| compound | symmetry | case | experiment | functional | remark | result |
|---|---|---|---|---|---|---|
| SrLa₂SnO₆ | R3̄ | under uniaxial strain of -1.5% in the [112̄0] direction | - | hybrid DFT (HSE06) | - | calculated min. direct gap 5.909 eV |
| CaMgSn | P6₃mc | - | - | PBEsol+SOC | - | mean density of states in a window of roughly ±0.2 eV centred on E_F 0.149 states/eV per atom |
| YZn₂Ge | P4/mmm | - | - | DFT-LDA | without LO-TO splitting | maximum zone-center phonon frequency (no LO-TO splitting) 242 cm-1 |
| Ti₂N (dititanium nitride) | P3̄m1 | - | - | MACE-MPA-0 (machine-learned potential) | doubtful: the cell is unstable against strain in DFT | incompressibility 173 GPa |
| In3GaN4 | R-3m | - | - | DFT (r2SCAN) | - | lattice parameter along the a axis 3.217 Å; unit cell dimension c 31.61 Å; D_calc 8.269 g cm⁻³; mean nearest-neighbor separation 2.260 Å |
| Sc₃Al | Pm3̄m | - | - | DFT (PBEsol) | - | bulk resistivity at room temperature 39.9 μΩ·cm |
| YHfSbO6 | P312 | - | - | DFT (r2SCAN) | - | calculated electronic band gap 4.06 eV |
| RbAgTiF6 | P312 | - | - | DFT (r2SCAN) | doubtful | average electron effective mass 6.43 m0 |
| CaCu₂SiO₄ | I4̄2m | - | - | DFT (PBEsol) | without LO-TO splitting | maximum zone-center phonon frequency (no LO-TO splitting) 857 cm-1 |
| TaV3In2C2 | P3m1 | - | - | MS0 | - | mean atomic volume 13.8 Å³/atom |
| ZrGeO4 | I41/amd | - | ZrGeO4 (I41/a): volume = 10.41 Å³/atom (diffraction) | optB88-vdW | - | mean atomic volume 12.2 Å³/atom |
| Au₂Ag₈InSb | C2/m | pressure: 2.5 GPa | - | HSE12 | - | calculated electronic band gap 0.00 eV |